First-principles data

ordered In0.5Al0.5P [P-4m2, No. 115]
functional: PBE
effective mass of electrons: 0.16 m_e

HgF2 [Fm-3m]
functional: PBEsol+D3(BJ)
effective mass of electrons: 0.28 m_e

lithium niobite (LiNbO2) [P63/mmc, No. 194], at 4 GPa
functional: PBEsol
effective mass of electrons: 1.65 m_e

InBPSb [R3m, No. 160], (0001) biaxial strain, ε_∥ = +3%, ε_⊥ = 0
functional: r2SCAN+rVV10
remark: doubtful
effective mass of electrons: 0.12 m_e

ordered Mg3Sb0.5As1.5 [Cm, No. 8]
functional: LDA
effective mass of electrons: 0.24 m_e

CuAu-type In0.5Ga0.5P, biaxially strained by +1% in the (001) plane
functional: PBE
effective mass of electrons: 0.08 m_e
experiment: In0.5Ga0.5P (alloy, F-43m): electron mass = 0.092 m_e (film, optically detected cyclotron resonance)

ScGaAlN3 [I4mm]
functional: PBEsol
remark: doubtful
effective mass of electrons: 0.24 m_e

AlBP2 [P-4m2, No. 115]
functional: PBEsol
effective mass of electrons: 0.44 m_e